Computed values

| Formula | Symmetry | Case | Method | Remark | Result | experimental value |
|---|---|---|---|---|---|---|
| K2GaBO4 | F-43m | - | DFT (PBEsol) | - | lowest optical-branch frequency at the BZ center (negative for an imaginary mode) -214.9 1/cm | - |
| SnPt2Te6 | - | sheet | DFT (r2SCAN) | - | heat of formation -0.32 eV per atom | - |
| InSn | Cmme | at 1.5 GPa | MACE-MPA-0 (machine-learned potential) | doubtful: it relaxed to a cell whose proportions differ from the given one's by over 8% | lowest optical-branch frequency at the BZ center (negative for an imaginary mode) 32.43 1/cm | - |
| Cu2FeSnSe4 | Fmm2 | -0.8% biaxial strain in the (100) plane | DFT (PBE) | - | N(E) within ~0.4 eV of EF 0.412 states/eV per atom; maximum local spin moment 3.105 μ_B; E_strain 0.926 meV per atom; half-trace of the in-plane stress tensor (compression negative) -0.772 GPa | - |
| S (sulfur) | P3121 | - | DFT (PBEsol) | - | static dielectric constant ε0 5.7 | S (Fddd): static permittivity = 4 (low frequency) |
| HfRb4Se4 | P-43m | - | hybrid DFT (HSE06) | - | computed lowest direct bandgap 3.594 eV | - |
| BiHf2NaO6 | P4mm | - | DFT (PBE) | doubtful | mean distance between the Hf site and its first-shell neighbors 1.962 angstrom | - |
| GeIn2O7Si | Cm | - | DFT-LDA | doubtful | reciprocal of the direction-averaged inverse hole effective mass 2.529 m_e | - |
| Lu3Ru2 | P63/m | - | RPBE | doubtful: it includes the strain energy of another functional's geometry | heat of formation -0.27 eV per atom | - |
| FeLa2O6Sc | R-3 | - | DFT (PBE) | - | density ρ 6.277 g/cm^3; ⟨dNN⟩ 2.079 angstrom; unit-cell edge length a 5.689 angstrom; c 13.44 angstrom; average Sc-site bond length (6 nearest neighbors) 2.087 angstrom | - |
| ZrNbCrN3 | Imm2 | - | SevenNet-0 (machine-learned potential) | - | atomic volume 10.9 Å³/atom | - |
| Bi2Te3 (bismuth telluride) | - | two-dimensional crystal, +1% in-plane biaxial strain | PBE0@PBE | - | computed lowest direct bandgap 2.407 eV | - |
| Mn3Sn2Ti3 | P-6m2 | +0.5% axial strain in the [0001] direction | DFT (PBE) | doubtful | atomic volume 16.5 Å³/atom | - |
| GaInPSb | Pm | (001) plane strained biaxially by +1.5%, remaining dimensions unchanged | DFT (PBE) | - | N(E) within ~0.2 eV of EF 0.081 states/eV per atom; E_strain 4.378 meV per atom; half-trace of the in-plane stress tensor (compression negative) 1.666 GPa | - |
| alpha-Ga4GeO8 | C2/m | +2% biaxial strain in the (010) plane | MACE-MPA-0 (machine-learned potential) | - | E_strain 7.105 meV per atom; half-trace of the in-plane stress tensor (compression negative) 4.929 GPa | - |
| Mo2S6W | P3m1 | +2% axial strain in the [11-20] direction | PBE+D3(BJ) | - | average transverse strain -0.442 % | - |
| alpha-quartz SiO2 | P3221 | +2% biaxial strain in the (0001) plane | BKS (force field) | - | atomic volume 13.2 Å³/atom | unstrained SiO2 (P3221): volume = 12.55 Å³/atom (diffraction) |
| RuIrCuAl | P4mm | - | rSCAN | - | heat of formation -0.21 eV per atom | - |
| zinc-blende BP | F-43m | +0.8% biaxial strain in the (001) plane | GFN1-xTB (tight binding) | - | atomic volume 12.1 Å³/atom | unstrained BP (F-43m): volume = 11.77 Å³/atom (diffraction) |
| Co3Pd | Imm2 | spins ferromagnetic | DFT-LDA | - | magnetic moment per atom 1.35 μ_B/atom | - |
| Bi2In3Sb | Pmm2 | biaxially strained by -1% in the (001) plane | PBE+D3 | - | atomic volume 30.3 Å³/atom | - |
| CHfNNb | P-6m2 | - | DFT (PBEsol) | - | lowest optical-branch frequency at the BZ center (negative for an imaginary mode) 185.3 1/cm | - |
| Hf3O8Ti | Amm2 | - | DFT (PBE) | - | density ρ 8.889 g/cm^3; unit-cell edge length a 3.564 angstrom; lattice parameter b 7.110 angstrom; c 10.49 angstrom | - |
| Mg3MnO4 | C2/m | - | PET-OMat-S (machine-learned potential) | - | G_Hill 96.80 GPa; Young's modulus (Voigt–Reuss–Hill average) 237.4 GPa | - |
| KLiTe | P4/nmm | biaxially strained by +3% in the (001) plane | GW (G0W0@PBE) | - | computed band gap 3.87 eV | - |
| ClCsO3 | R3m | same cell size and shape as RbO3Cl | DFT (r2SCAN) | - | single-crystal elastic constant C33 39.03 GPa; single-crystal elastic constant C44 15.59 GPa; isotropic Poisson ratio (VRH) 0.314; longitudinal sound velocity vl (polycrystalline) 3.688 km/s; isotropic aggregate VS 1.922 km/s; Debye temperature from elastic wave velocities 247.5 K | - |
| hcp hafnium | P63/mmc | - | PET-OMAD-S (machine-learned potential) | - | atomic volume 21.7 Å³/atom | volume = 22.38 Å³/atom (diffraction) |
| CuO4Sn3 | P4mm | biaxially strained by -0.5% in the (001) plane | rev-vdW-DF2 | - | atomic volume 16.7 Å³/atom | - |
| Cl6CsRbSr2 | Amm2 | biaxially strained by -1% in the (001) plane | PET-OMAD-S+D3(BJ) (machine-learned potential) | - | atomic volume 30.4 Å³/atom | - |
| SnC (tin carbide) | P63/mmc | - | DFT (PBEsol) | - | B0 124 GPa | - |
| CuNiSn2 | P-3m1 | - | vdW-DF | - | N(E) within ~0.2 eV of EF 0.465 states/eV per atom; mean Fermi velocity ⟨vF⟩ 7.657 10⁵ m/s | - |
| C4Ge3Si5 | Pm | at 5 GPa | DFT-LDA | - | atomic volume 12.6 Å³/atom | - |